Calculations on K2HCl in R-3m, No. 166 with GGA-PBE yield a bulk modulus of 15 GPa.
With SevenNet-0 (machine-learned potential), we obtain for Ti4CN3 in C2/m, No. 12 a bulk modulus of 280 GPa.
Calculations on HfNb2Zr3Zn6 in Cmm2, No. 35 with SevenNet-0 (machine-learned potential) yield a bulk modulus of 75 GPa.
Calculations on Li4Zn4AsP3 in P-43m, No. 215 with PET-OMAD-S (machine-learned potential) yield a bulk modulus of 65 GPa.
Calculations on ZnSiN2 in P3m1, No. 156 with GGA-PBE yield a bulk modulus of 167 GPa.
Calculations on Pd2SeO in Fmmm, No. 69 with MACE-MPA-0 (machine-learned potential) yield a bulk modulus of 101 GPa.
Calculations on Ta3V3AsP5 in Cm with MACE-MPA-0 (machine-learned potential) yield a bulk modulus of 192 GPa.
With GGA-PBEsol, we obtain for MoCoSi in F-43m, No. 216 a bulk modulus of 222 GPa.
Calculations on InGa3Se4 in Cm, No. 8 with PET-OMat-S+D3(BJ) (machine-learned potential) yield a bulk modulus of 30 GPa.
Calculations on α-PbO with LDA yield a bulk modulus of 38 GPa. Measurements on it find a bulk modulus of 23.1 GPa (powder, high-pressure X-ray diffraction).
Calculations on In2PSb in R-3m, No. 166 with SevenNet-l3i5 (machine-learned potential) yield a bulk modulus of 59 GPa.
Calculations on CaIrS2O in Cmcm, No. 63 with SevenNet-l3i5 (machine-learned potential) yield a bulk modulus of 75 GPa.